compound & space group & system & lab value & theory & remark & calculated band gap [eV] \\
\hline
monoclinic Ag1 Hg1 Mg2 Zn2 & C2/m & - & - & HSEsol & - & 0.0 \\
tetragonal Cu2 Ru1 V1 & P4/mmm & - & - & DFT-HSE06 & - & 0.0 \\
BrCl & Cmcm & - & - & PBE0 & - & 3.9 \\
cubic cesium metatantalate & - & - & - & DFT-HSE06 & - & 3.1 \\
trigonal Ni1 Pt1 Si1 & P3m1 & - & Ni1 Pt1 Si1 (P-62m): band gap = 0 eV (metallic, no gap) & vdW-DF-C09 & - & 0.0 \\
cubic Mn1 Mo2 Re1 & F$\bar{4}$3m & - & - & DFT-PBEsol & not the ground state & 0.0 \\
rhombohedral Al1 Cl6 Ru1 & R$\bar{3}$m & - & - & optPBE-vdW & not the ground state & 0.0 \\
YScIn2N4 & R3m & -2% uniaxial strain along [0001] & - & DFT-HSE06 & - & 2.3 \\
CdZn3S3Te & Cm & - & - & mBJ & - & 1.6 \\
tetragonal Hg2 Te3 Zn1 & I$\bar{4}$m2 & - & - & SOGGA & - & 0.0 \\
tetragonal Ag1 Al1 Cd2 Te4 & I$\bar{4}$2m & on the lattice of Mg2AgAlTe4 & - & PBEsol+D3(BJ) & - & 0.9 \\
Li2TlNO4 & I-42m & - & - & DFT-HSE06 & - & 4.3 \\